{"compound": "tetragonal SiO₂ (silica)", "space_group": "I4₁/amd, No. 141", "experimental value": "SiO2 (P3221): volume 12.55 Å³/atom (diffraction)", "method": "non-SCC DFTB (tight binding)", "cell volume per atom [Å³ per atom]": 19.0}
{"compound": "In2Ga3P2Sb3", "space_group": "R3m", "method": "GGA-PBEsol", "cell volume per atom [Å³ per atom]": 27.3}
{"compound": "hexagonal Mn₆ZnGe", "space_group": "P6̄m2, No. 187", "method": "r2SCAN+rVV10", "cell volume per atom [Å³ per atom]": 14.2}
{"compound": "CdMoN2", "space_group": "P63mc", "system": "-1% uniaxial strain along [0001]", "method": "PET-MAD-S 1.6 (machine-learned potential)", "cell volume per atom [Å³ per atom]": 11.9}
{"compound": "trigonal GaBP₂", "space_group": "P3m1, No. 156", "method": "PET-MAD-S 1.6 (machine-learned potential)", "cell volume per atom [Å³ per atom]": 15.7}
{"compound": "TiSOCl6", "space_group": "P-1", "system": "at 2 GPa", "method": "rev-vdW-DF2", "cell volume per atom [Å³ per atom]": 21.6}
{"compound": "InGe", "space_group": "F-43m", "method": "rSCAN", "cell volume per atom [Å³ per atom]": 28.9}
{"compound": "monoclinic Ca₂MnBiO₆", "space_group": "C2/m, No. 12", "system": "uniaxially strained by -2.4% along [010]", "method": "r2SCAN meta-GGA", "cell volume per atom [Å³ per atom]": 12.3}
{"compound": "CdZnS2", "space_group": "P-4m2", "system": "+0.8% biaxial strain in the (110) plane", "method": "GGA-PBEsol", "cell volume per atom [Å³ per atom]": 22.0}
{"compound": "cubic Be₃PbS₄", "space_group": "P4̄3m, No. 215", "method": "HSE06 hybrid DFT", "cell volume per atom [Å³ per atom]": 18.9}
{"compound": "Cr2CN", "space_group": "P-6m2", "method": "r2SCAN meta-GGA", "cell volume per atom [Å³ per atom]": 8.2}
{"compound": "rhombohedral HfTa₂VC₃", "space_group": "R3m, No. 160", "method": "PET-OMat-S (machine-learned potential)", "cell volume per atom [Å³ per atom]": 12.2}
{"compound": "orthorhombic Cs₄Au₂AsP", "space_group": "Amm2, No. 38", "method": "GGA-PBEsol", "cell volume per atom [Å³ per atom]": 34.4}
{"compound": "rhombohedral Cd₃Hg₅Te₈", "space_group": "R3m, No. 160", "method": "r2SCAN meta-GGA", "cell volume per atom [Å³ per atom]": 35.5}
{"compound": "trigonal Sn₄S₅Se₂Te", "space_group": "P3m1, No. 156", "system": "uniaxially strained by -0.75% along [112̄0]", "method": "r2SCAN+D3(BJ)", "cell volume per atom [Å³ per atom]": 24.8}
{"compound": "monoclinic CoPt₂Ge₄", "space_group": "C2/m, No. 12", "method": "GGA-PBEsol", "cell volume per atom [Å³ per atom]": 15.7}
{"compound": "tetragonal In₃AlAs₂Sb₂", "space_group": "P4̄m2, No. 115", "method": "GGA-PBEsol", "cell volume per atom [Å³ per atom]": 29.6}
{"compound": "C40 WAl₂", "system": "2 GPa", "method": "EAM (force field)", "cell volume per atom [Å³ per atom]": 16.2}
{"compound": "Co3Fe2Pt", "space_group": "P3m1", "method": "r2SCAN meta-GGA", "cell volume per atom [Å³ per atom]": 12.2}
{"compound": "orthorhombic NiAgCuAl", "space_group": "Pmmm, No. 47", "system": "+2% (001) biaxial strain", "method": "PET-MAD-S 1.6 (machine-learned potential)", "cell volume per atom [Å³ per atom]": 13.4}
{"compound": "tetragonal Rb₂InH₅", "space_group": "P4/mmm, No. 123", "method": "HSE06 hybrid DFT", "cell volume per atom [Å³ per atom]": 19.9}
{"compound": "Mn6CN2", "space_group": "P-31m", "system": "at 10 GPa", "method": "GGA-PBEsol", "cell volume per atom [Å³ per atom]": 9.0}
{"compound": "trigonal Zr₂TiS₂Se₄", "space_group": "P3m1, No. 156", "system": "-2% (0001) biaxial strain", "method": "rVV10", "cell volume per atom [Å³ per atom]": 23.2}
{"compound": "orthorhombic Ag₂SnS₂Te", "space_group": "Cmc2₁, No. 36", "system": "uniaxially strained by +1.5% along [100]", "method": "AM05", "cell volume per atom [Å³ per atom]": 26.8}
{"compound": "tetragonal Ti₂Ag₅", "space_group": "I4/mmm, No. 139", "system": "uniaxially strained by -1.5% along [100]", "method": "GGA-PBEsol", "cell volume per atom [Å³ per atom]": 16.5}
{"compound": "orthorhombic In₂Al₂PAs₃", "space_group": "Cmmm, No. 65", "system": "8 GPa", "method": "PET-OMat-S (machine-learned potential)", "cell volume per atom [Å³ per atom]": 19.0}
{"compound": "orthorhombic RuSb", "space_group": "Pnma, No. 62", "system": "+1.6% (010) biaxial strain", "experimental value": "unstrained RuSb (Pnma): volume 18.15 Å³/atom (diffraction)", "method": "vdW-DF2", "cell volume per atom [Å³ per atom]": 21.2}
{"compound": "orthorhombic Ti₃VN₄", "space_group": "Cmmm, No. 65", "system": "-1.5% (001) biaxial strain", "method": "r2SCAN meta-GGA", "cell volume per atom [Å³ per atom]": 9.1}
{"compound": "orthorhombic Ge₃SeTe₂", "space_group": "Immm, No. 71", "method": "r2SCAN0", "cell volume per atom [Å³ per atom]": 24.8}
{"compound": "monoclinic BiInSb₂Te₆", "space_group": "C2, No. 5", "system": "Imm2 ordering, 67% unlike pairs", "method": "PET-OMAD-S (machine-learned potential)", "remark": "doubtful", "cell volume per atom [Å³ per atom]": 31.0}
{"compound": "W2MoTe6", "space_group": "P-6m2", "method": "optPBE-vdW", "cell volume per atom [Å³ per atom]": 27.7}
{"compound": "Na2Ge2Se5", "space_group": "P21/c", "experimental value": "Na2Ge2Se5 (Pna21): volume 26.54 Å³/atom (293 K, diffraction)", "method": "r2SCAN meta-GGA", "cell volume per atom [Å³ per atom]": 29.2}